Computed values

compound, space group, case, theory, calculated smallest direct gap [eV], observed
ordered In0.5Ga0.5N, "P3m1, trigonal", [1-100] axis strained uniaxially by -0.75%, HSE06@PBE, 1.325, "In0.5Ga0.5N (alloy, wurtzite, P63mc): band gap = 1.75 eV (film, 295 K, optical absorption)"
FePI, "Pmn21, orthorhombic", -, GW (G0W0 from PBEsol), 0.438, -
SrO2, "I4/mmm, tetragonal", -, GW (G0W0 from PBE), 5.189, -
ordered Sn0.25Ge0.25Si0.5O2, "P3, trigonal", P = 2 GPa, HSE06@PBE, 5.003, -